Simulation summary

Formula  Symmetry  System  Theory  Remark  Highest zone-center phonon frequency [cm⁻¹]  measured
Zr2N2Se  P63/mmc, no. 194  ε_biax = +1% in the (0001) plane  PET-OMAD-S+D3(BJ) (machine-learned potential)  without LO-TO splitting  642  -
Sr2Au4ZnAgAl4  C2/m, no. 12  at a pressure of 2 GPa  PET-MAD-S 1.6 (machine-learned potential)  without LO-TO splitting  306  -
NiB  Cmcm  -  BEEF-vdW  without LO-TO splitting  794  -
PbTiS2Se2  P3m1, no. 156  -  r2SCAN+rVV10  without LO-TO splitting  313  -
HfZrSe2Te2  C2/m, no. 12  -  r2SCAN+D3(BJ)  without LO-TO splitting  228  -
TaNbSi2C4  P3m1, no. 156  -  PET-OMat-S (machine-learned potential)  without LO-TO splitting  724  -
MgHg2Sn2Se5  R3m, no. 160  -  DFT-r2SCAN  without LO-TO splitting  224  -
1T-TiTe2  -  [1-100] axis strained uniaxially by +0.5%  DFT (LDA)  without LO-TO splitting  277  -
tetragonal PbTiO3  P4mm, no. 99  -  DFT-PBEsol  doubtful: it relaxed to a cell whose proportions differ from the given one's by over 8%; without LO-TO splitting  678  highest zone-centre phonon 626.8 cm⁻¹ (tetragonal perovskite, ceramic, 300 K, unpolarised Raman)
B3N2P  C222  at 6 GPa  DFT-r2SCAN  without LO-TO splitting  1138  -
FePd2Cu  P4/mmm  +1.5% uniaxial strain along [001], other dimensions held  DFT-PBEsol  without LO-TO splitting  246  -
MgSc2HfN4  P2/m, no. 10  [100] axis strained uniaxially by +1%  PET-OMAD-S (machine-learned potential)  without LO-TO splitting  679  -
WC-type NbN  -  under +3.6% shear between [11-20] and [0001]  SOGGA  without LO-TO splitting  589  -
CuAg3  P-6m2, no. 187  -  PET-OMat-S (machine-learned potential)  without LO-TO splitting  189  -
NbAu2  P6/mmm, no. 191  at a pressure of 12 GPa  DFT-r2SCAN  without LO-TO splitting  192  -
CoIrSi4  R-3m  -  DFT-HSE06  without LO-TO splitting  368  -
Cs5AgCl4  I4/mmm, no. 139  [001] axis strained uniaxially by +0.8%  DFT-HSE06  without LO-TO splitting  128  -
BaCaAu2P2  P-3m1  -  DFT-HSE06  without LO-TO splitting  219  -
RbNaZrF6  P312, no. 149  -  DFT (LDA)  without LO-TO splitting  585  -
1T-NbSe2  -  [1-100] axis strained uniaxially by -0.75%  HSE06+D3(BJ)  without LO-TO splitting  337  -
MnAl5  P-62m  +0.5% biaxial strain in the (0001) plane  PET-OMat-S (machine-learned potential)  without LO-TO splitting  410  -
Ca2AuMg  P4/mmm, no. 123  -  PET-OMAD-S (machine-learned potential)  without LO-TO splitting  261  -
Sr2RuH6  Fm-3m  +2% biaxial strain in the (001) plane  DFT-r2SCAN  without LO-TO splitting  1776  -
LaAuS2  C2/m, no. 12  -  DFT-r2SCAN  without LO-TO splitting  377  -
CsCaScF6  P-6, no. 174  -  DFT-HSE06  without LO-TO splitting  446  -
Cu2CdPbS2Se2  Fmm2, no. 42  lattice parameters set to Cu2CdVS2Se2 values  DFT-r2SCAN  without LO-TO splitting  333  -
SrHgSi  P63/mmc  -  DFT-r2SCAN  without LO-TO splitting  262  -
C54 TiGe2  Fddd, no. 70  ε_biax = -0.5% in the (001) plane  DFT-r2SCAN  without LO-TO splitting  314  -
Ge2C  I-4m2, no. 119  -  DFT-HSE06  without LO-TO splitting  669  -
ordered Ga2Te1.5Se1.5  P1, no. 1  at a pressure of 6 GPa  DFT-PBEsol  without LO-TO splitting  286  -
AgGaSO5  C2/c, no. 15  -  DFT-r2SCAN  without LO-TO splitting  1102  -
GaCuOS  R-3m, no. 166  -  DFT-PBEsol  without LO-TO splitting  529  -